With r2SCAN, we obtain for As2ZrO5 (space group Cmc21) an average volume per atom of 15.1 Å³ per atom.

Calculations on cubic antiperovskite Sr$_3$SiO (space group Pm$\bar{3}$m, no. 221) with HSE06 yield a computed lowest direct band-gap energy E$_{dir}$ of 0.291 eV. In experiments on Sr3SiO (Pnma), the band gap is 0.84 eV (powder, diffuse reflectance).

Calculations on infinite-layer SrCuO$_2$ (space group P4/mmm, no. 123) with r2SCAN yield a resistivity ρ at 300 K of 10.8 uOhm cm.

Calculations on rhombohedral perovskite potassium metaniobate (ε$_{biax}$ = -0.5% in the (10$\bar{1}$0) plane) with PBEsol yield an average volume per atom of 12.8 Å³ per atom. Measurements on unstrained KNbO3 (P4mm) find a volume of 12.98 Å³/atom (diffraction).

With r2SCAN, we obtain for Ni₂CoIrSi₂ (space group P4mm) (on the lattice of IrPdNi2Si2) a magnetic moment per atom of 0.26 Bohr magnetons per atom.

With HISS+SOC, we obtain for RbHgInF$_6$ (space group P312, no. 149) (remark: doubtful) a directionally averaged hole effective mass (harmonic mean) of 7.263 m₀.

Calculations on In$_2$GeSTe$_2$ (space group P3m1, no. 156) with r2SCAN+rVV10 yield a N(E) within ~0.2 eV of E$_F$ of 0.263 states/eV per atom.

With r2SCAN, we obtain for monoclinic zirconium(IV) oxide ([010] axis strained uniaxially by -1.2%) (remark: without LO-TO splitting) an ω$_{max}$(Γ) of 756 cm-1. In the lab, unstrained ZrO2 (monoclinic, P21/c) shows a highest zone-centre phonon of 757 cm⁻¹ (highest Raman-active mode, Raman spectroscopy).

Calculations on ordered AgZn$_{0.5}$Cd$_{0.5}$ (space group I$\bar{4}$m2, no. 119) with PBEsol yield a N(E) within ~0.2 eV of E$_F$ of 0.241 states/eV per atom, a mean Fermi speed of 12.57 10⁵ m/s, an elastic stiffness coefficient c$_{11}$ of 115.0 GPa, an elastic stiffness coefficient c$_{12}$ of 116.7 GPa, an elastic stiffness coefficient c$_{13}$ of 82.10 GPa and an elastic stiffness coefficient c$_{33}$ of 130.3 GPa.

Calculations on BaGa$_3$Sn (space group I4mm, no. 107) with PBEsol yield a formation energy of -0.46 eV per atom.

Calculations on AgSiAs (space group R3m, no. 160) with r2SCAN yield a formation energy of 0.05 eV per atom.

Calculations on Mg3CdO4 (space group P-6m2) with r2SCAN-L yield a formation energy of -2.34 eV per atom.

With r2SCAN+rVV10, we obtain for NiGe2 (space group I4/mcm) an average volume per atom of 14.3 Å³ per atom.

Calculations on TiTa$_5$Pt$_2$ (space group P$\bar{4}$m2, no. 115) with PBEsol (remark: without LO-TO splitting) yield an ω$_{max}$(Γ) of 343 cm-1.

Calculations on CaTiNbIr2 (space group I-4m2) with PBEsol yield a computed bandgap of 0.00 eV.

Calculations on TiTa2W (space group P4/mmm) with LDA (remark: without LO-TO splitting) yield an ω$_{max}$(Γ) of 251 cm-1.

Calculations on NbBrCl (space group P3m1, no. 156) (lattice fixed to that of VBrCl) with r2SCAN+D3(BJ) (remark: doubtful: a missing or small moment may come from starting with too little spin, or none) yield a lowest optical-branch frequency at the BZ center (negative for an imaginary mode) of 165.7 cm-1.

Calculations on TiZrS$_2$Se$_2$ (space group P$\bar{3}$m1, no. 164) (P = 6 GPa) with r2SCAN+D3(BJ)+SOC yield a N(E) within ~0.2 eV of E$_F$ of 0.154 states/eV per atom.

Calculations on CsRb$_2$TeF (space group P4/mmm, no. 123) with N12-SX yield a computed lowest direct band-gap energy E$_{dir}$ of 2.923 eV.

Calculations on TiIr4 (space group I4/m) with PBEsol yield an average volume per atom of 14.2 Å³ per atom.

Calculations on monoclinic Pt₂NaKRb₂C₄ (space group Cm) with PBEsol yield a bulk elastic modulus of 41 GPa.

With optB88-vdW, we obtain for Zr$_3$TiP$_2$S$_4$ (space group Pm, no. 6) (remark: doubtful: it includes the strain energy of another functional's geometry) a formation energy of -1.55 eV per atom.

With HSE06, we obtain for ZrNbAl4 (space group F-43m) (-0.5% biaxial strain in the (001) plane) an average volume per atom of 16.4 Å³ per atom.

Calculations on ordered Ga$_{0.5}$Al$_{0.5}$As (space group P3m1, no. 156) (under biaxial strain of +1.5% in the (0001) plane, other dimensions fixed) with r2SCAN yield a computed bandgap of 0.99 eV.